Simulation summary

PET-OMat-S+D3(BJ) (machine-learned potential) run on GaInAl2N4 (space group P4/mmm) finished: C44 = 172.7 GPa, Poisson's ratio νH in the Hill approximation = 0.216, polycrystalline longitudinal sound velocity = 7.868 km s⁻¹, shear sound speed (polycrystalline) = 4.737 km s⁻¹, Debye temperature ΘD from the average sound velocity = 727.2 K
DFT (PBE) run on kagome LuMn6Sn6, (0001) biaxial strain, ε = +1% finished: a = 5.484 Å, lattice parameter c = 8.907 Å, crystal density = 8.709 g cm⁻³, mean distance to the closest neighbouring atom = 2.761 Å, shortest center-to-vertex distance in the Lu coordination polyhedron = 2.964 Å, maximum distance from Lu to its first-shell neighbors = 3.522 Å; vs measured: unstrained LuMn6Sn6 (P6/mmm): a = 5.508, c = 8.989 Å (powder X-ray diffraction)